| compound | symmetry | method | result | expt. |
|---|---|---|---|---|
| monoclinic Cs2CuCrS4 (cesium copper chromium sulfide) | C2/c, monoclinic | r2SCAN+rVV10 | conduction-band density-of-states effective mass 9.4 m0; effective DOS Nc (T = 300 K) 7.2e+20 cm^-3; energy of the next same-spin conduction band above the lowest conduction band 0.00 eV; hole effective mass mp* 4.0 m0; hole DOS effective mass 4.2 m0; valence-band effective DOS at 300 K 2.1e+20 cm^-3 | - |
| Li2CePN | I4/mcm | r²SCAN | conduction-band density-of-states effective mass 1.4 m0; effective DOS Nc (T = 300 K) 4.1e+19 cm^-3; energy difference between the first and second conduction bands 0.54 eV; hole effective mass mp* 1.4 m0; hole DOS effective mass 10 m0; valence-band effective DOS at 300 K 8.2e+20 cm^-3 | - |
| tetragonal Ba3TiNb4O15 (barium titanium niobium oxide) | P4bm, tetragonal | r²SCAN | conduction-band density-of-states effective mass 3.6 m0; effective DOS Nc (T = 300 K) 1.7e+20 cm^-3; energy difference between the first and second conduction bands 0.00 eV; hole effective mass mp* 3.5 m0; hole DOS effective mass 7.6 m0; valence-band effective DOS at 300 K 5.2e+20 cm^-3 | - |
| tetragonal perovskite cesium strontium chloride | - | r2SCAN+rVV10 | conduction-band density-of-states effective mass 0.42 m0; effective DOS Nc (T = 300 K) 6.8e+18 cm^-3; energy difference between the first and second conduction bands 0.46 eV; hole effective mass mp* 3.9 m0; hole DOS effective mass 6.9 m0; valence-band effective DOS at 300 K 4.6e+20 cm^-3 | - |
| monoclinic Li2BaGeTeSe3 | Cm, monoclinic | r2SCAN+rVV10 | conduction-band density-of-states effective mass 0.38 m0; effective DOS Nc (T = 300 K) 6e+18 cm^-3; energy difference between the first and second conduction bands 2.41 eV; hole effective mass mp* 0.75 m0; hole DOS effective mass 0.79 m0; valence-band effective DOS at 300 K 1.7e+19 cm^-3 | - |
| monoclinic Mg3H5F | P2/m, monoclinic | r²SCAN | conduction-band density-of-states effective mass 0.81 m0; effective DOS Nc (T = 300 K) 1.8e+19 cm^-3; energy difference between the first and second conduction bands 0.16 eV; hole effective mass mp* 2.2 m0; hole DOS effective mass 5.0 m0; valence-band effective DOS at 300 K 2.8e+20 cm^-3 | - |
| triclinic CuMn2(PO4)3 | P-1, triclinic | r2SCAN+U | conduction-band density-of-states effective mass 6.4 m0; effective DOS Nc (T = 300 K) 4.1e+20 cm^-3; energy of the next same-spin conduction band above the lowest conduction band 1.75 eV; E_CBM(opposite spin) − E_CBM 0.60 eV; hole effective mass mp* 30 m0; hole DOS effective mass 10 m0 | - |
| triclinic CrTi6O12 (chromium titanium oxide) | P-1, triclinic | r2SCAN+U | conduction-band density-of-states effective mass 6.5 m0; effective DOS Nc (T = 300 K) 4.1e+20 cm^-3; energy of the next same-spin conduction band above the lowest conduction band 0.01 eV; E_CBM(opposite spin) − E_CBM 0.23 eV; hole effective mass mp* 11 m0; hole DOS effective mass 6.2 m0 | - |
| monoclinic Cs3Rb3ZnCoO5 | Cm, monoclinic | r2SCAN+U | conduction-band density-of-states effective mass 0.26 m0; effective DOS Nc (T = 300 K) 3.4e+18 cm^-3; energy of the next same-spin conduction band above the lowest conduction band 1.56 eV; E_CBM(opposite spin) − E_CBM 0.17 eV; hole effective mass mp* 38 m0; hole DOS effective mass 8.5 m0 | - |
| triclinic MnC4H4O4·4H2O | P-1, triclinic | r2SCAN+U+rVV10 | conduction-band density-of-states effective mass 2.0 m0; effective DOS Nc (T = 300 K) 6.9e+19 cm^-3; energy of the next same-spin conduction band above the lowest conduction band 0.43 eV; E_CBM(opposite spin) − E_CBM 0.08 eV; hole effective mass mp* 9.2 m0; hole DOS effective mass 5.7 m0 | - |
| LiPa2UO8 | F222 | r²SCAN | conduction-band density-of-states effective mass 17 m0; effective DOS Nc (T = 300 K) 1.7e+21 cm^-3; energy of the next same-spin conduction band above the lowest conduction band 0.00 eV; E_CBM(opposite spin) − E_CBM 0.32 eV; hole effective mass mp* 23 m0; hole DOS effective mass 11 m0 | - |
| NaPmCr2O8 | I-4m2 | r²SCAN | conduction-band density-of-states effective mass 1.2 m0; effective DOS Nc (T = 300 K) 3.3e+19 cm^-3; energy difference between the first and second conduction bands 0.41 eV; hole effective mass mp* 5.2 m0; hole DOS effective mass 6.5 m0; valence-band effective DOS at 300 K 4.2e+20 cm^-3 | - |
| orthorhombic C2H2F3NO | P212121, orthorhombic | r2SCAN+rVV10 | conduction-band density-of-states effective mass 16 m0; effective DOS Nc (T = 300 K) 1.6e+21 cm^-3; energy difference between the first and second conduction bands 0.00 eV; hole effective mass mp* 16 m0; hole DOS effective mass 24 m0; valence-band effective DOS at 300 K 3e+21 cm^-3 | - |
| hexagonal tungsten disulphide | P-6m2, hexagonal | r2SCAN+rVV10 | conduction-band density-of-states effective mass 1.9 m0; effective DOS Nc (T = 300 K) 6.8e+19 cm^-3; energy difference between the first and second conduction bands 0.21 eV; hole effective mass mp* 0.79 m0; hole DOS effective mass 0.75 m0; valence-band effective DOS at 300 K 1.6e+19 cm^-3 | WS2 (single-layer 2H, P63/mmc): hole mass 0.45 m_e (monolayer, doped, 85 K, ARPES) |
| BaSrMgCl6 | P-31c | r2SCAN+rVV10 | conduction-band density-of-states effective mass 0.43 m0; effective DOS Nc (T = 300 K) 7.1e+18 cm^-3; energy difference between the first and second conduction bands 0.72 eV; hole effective mass mp* 5.9 m0; hole DOS effective mass 11 m0; valence-band effective DOS at 300 K 9.6e+20 cm^-3 | - |
| orthorhombic TlCeCuSe3 (thallium cerium copper selenide) | Cmcm, orthorhombic | r2SCAN+rVV10 | conduction-band density-of-states effective mass 21 m0; effective DOS Nc (T = 300 K) 2.4e+21 cm^-3; energy difference between the first and second conduction bands 0.00 eV; hole effective mass mp* 1.9 m0; hole DOS effective mass 2.9 m0; valence-band effective DOS at 300 K 1.2e+20 cm^-3 | - |
| Rb3Li2UCl9 | P-3m1 | r2SCAN+U | conduction-band density-of-states effective mass 7.5 m0; effective DOS Nc (T = 300 K) 5.1e+20 cm^-3; energy of the next same-spin conduction band above the lowest conduction band 0.00 eV; E_CBM(opposite spin) − E_CBM 0.93 eV; hole effective mass mp* 16 m0; hole DOS effective mass 5.2 m0 | - |
| tetragonal Cs2AuBr4 (cesium gold bromide) | P4/mmm, tetragonal | r2SCAN+rVV10 | conduction-band density-of-states effective mass 11 m0; effective DOS Nc (T = 300 K) 9.3e+20 cm^-3; energy of the next same-spin conduction band above the lowest conduction band 1.61 eV; hole effective mass mp* 3.7 m0; hole DOS effective mass 8.3 m0; valence-band effective DOS at 300 K 6e+20 cm^-3 | - |
| ZnIn2TeS3 | P1 | r2SCAN+rVV10 | conduction-band density-of-states effective mass 0.19 m0; effective DOS Nc (T = 300 K) 2.1e+18 cm^-3; energy difference between the first and second conduction bands 1.29 eV; hole effective mass mp* 0.53 m0; hole DOS effective mass 0.93 m0; valence-band effective DOS at 300 K 2.3e+19 cm^-3 | - |
| tetragonal PtCrHfO6 (platinum chromium hafnium oxide) | P42nm, tetragonal | r²SCAN | conduction-band density-of-states effective mass 2.7 m0; effective DOS Nc (T = 300 K) 1.1e+20 cm^-3; energy of the next same-spin conduction band above the lowest conduction band 0.00 eV; E_CBM(opposite spin) − E_CBM 0.94 eV; hole effective mass mp* 1.3 m0; hole DOS effective mass 1.3 m0 | - |
| trigonal Fr2Ga2Sb2O7 | P-3m1, trigonal | r²SCAN | conduction-band density-of-states effective mass 1.5 m0; effective DOS Nc (T = 300 K) 4.7e+19 cm^-3; energy difference between the first and second conduction bands 0.93 eV; hole effective mass mp* 14 m0; hole DOS effective mass 26 m0; valence-band effective DOS at 300 K 3.4e+21 cm^-3 | - |
| trigonal Fr2SeF6 | P-3m1, trigonal | r²SCAN | conduction-band density-of-states effective mass 2.2 m0; effective DOS Nc (T = 300 K) 8.1e+19 cm^-3; energy difference between the first and second conduction bands 0.53 eV; hole effective mass mp* 20 m0; hole DOS effective mass 24 m0; valence-band effective DOS at 300 K 2.9e+21 cm^-3 | - |
| monoclinic Y2Ag3ScTe6 (yttrium silver scandium telluride) | C2/m, monoclinic | r2SCAN+rVV10 | conduction-band density-of-states effective mass 1.3 m0; effective DOS Nc (T = 300 K) 3.8e+19 cm^-3; energy difference between the first and second conduction bands 0.25 eV; hole effective mass mp* 0.30 m0; hole DOS effective mass 0.45 m0; valence-band effective DOS at 300 K 7.5e+18 cm^-3 | - |
| monoclinic Na2Zn2(C2O4)3·2H2O | P21/c, monoclinic | r2SCAN+rVV10 | conduction-band density-of-states effective mass 15 m0; effective DOS Nc (T = 300 K) 1.5e+21 cm^-3; energy difference between the first and second conduction bands 0.00 eV; hole effective mass mp* 16 m0; hole DOS effective mass 14 m0; valence-band effective DOS at 300 K 1.3e+21 cm^-3 | - |